Simulation summary

* TiMnH in P4/mmm: r2SCAN bulk modulus 118 GPa
* Cu4O3 in I41/amd: r²SCAN+U bulk modulus 137 GPa
* TiMo4Re2Se8 in P-1: r2SCAN bulk modulus 55 GPa
* Ti4Mn5NiGe2 in Amm2: r2SCAN bulk modulus 106 GPa
* Ti7Mn8Ga in Pm-3m: PBEsol bulk modulus 179 GPa
* HfWO4 in P21: r²SCAN+U bulk modulus 238 GPa
* ordered In0.25Ga0.75N in Cm: r2SCAN bulk modulus 180 GPa
* Be2SiON2 in I-4m2: r2SCAN bulk modulus 236 GPa
* SrCeBiAuO6 in P2/m: r2SCAN bulk modulus 103 GPa
* Nb2N3 in Immm: r2SCAN bulk modulus 263 GPa [experiment: Nb2N3 (Pnma): bulk modulus = 300 GPa (compression in a diamond anvil cell)]
* RbCuMnSe2 in I-4m2: r2SCAN bulk modulus 33 GPa
* Ca3Fe4V6O24 in P-1: r²SCAN+U bulk modulus 92 GPa
* Nb2Fe in I4/mmm: r2SCAN bulk modulus 171 GPa
* Ti2Fe3P in P63/mmc: r2SCAN bulk modulus 151 GPa
* Hg2AsBr in I-42d: r²SCAN+rVV10 bulk modulus 35 GPa
* Sc2Fe2CoRu in C2/m: r2SCAN bulk modulus 140 GPa